Computed values

DFT (r2SCAN) run on Ba2LiAg3In4 [P-4m2] finished: crystallographic density Dx = 6.535 g cm⁻³, ⟨dNN⟩ = 2.992 Å, a-axis lattice constant = 4.871 Å, cell length c = 11.40 Å, average first-shell bond length around the In site = 2.831 Å
DFT-LDA run on C8H9N3O2S2 [P-1] finished: mean atomic volume = 9.4 Å^3/atom; vs measured: volume 10.53 Å³/atom (293 K, diffraction)